We ran r²SCAN on Ru5Ti (space group Amm2) and found that its volume is 13.8 A^3/atom. When GaSc4YN6 (space group P-3m1) is calculated with LDA, the volume is 11.1 A^3/atom. When unstrained LaH2 (Fm-3m) is measured, the volume is 15.09 Å³/atom (diffraction). We ran r2SCAN+D4 on fluorite-type LaH2 (space group Fm-3m) (+1% biaxial strain in the (110) plane) and found that its volume is 15.1 A^3/atom. We ran GGA-PBEsol on AgRuTi4 (space group P4/mmm) and found that its volume is 15.8 A^3/atom. We ran r²SCAN on In2Ba (space group Imma) (-1.5% biaxial strain in the (001) plane) and found that its volume is 32.1 A^3/atom. We ran GGA-PBEsol on Zn4S2SeTe (space group Pm) (+0.8% uniaxial strain along [100]) and found that its volume is 22.1 A^3/atom. When As4Se3 (space group R-3m) is calculated with HSE06+D3(BJ), the volume is 21.1 A^3/atom. When unstrained ZrB2 (P6/mmm) is measured, the volume is 10.18 Å³/atom (diffraction). We ran r²SCAN on AlB2-type ZrB2 (space group P6/mmm) (-0.5% biaxial strain in the (10-10) plane) and found that its volume is 10.2 A^3/atom. When CdPSeTe2 (space group C2/m) is calculated with r2SCAN+D4, the volume is 29.4 A^3/atom. We ran GGA-PBEsol on Sn2CaS3 (space group I4/mmm) (+0.5% uniaxial strain along [100]) and found that its volume is 23.5 A^3/atom. We ran HSE on PdFrS2 (space group Cmcm) and found that its volume is 38.3 A^3/atom. When Sr5Se3STe (space group Cm) is calculated with r²SCAN, the volume is 31.6 A^3/atom.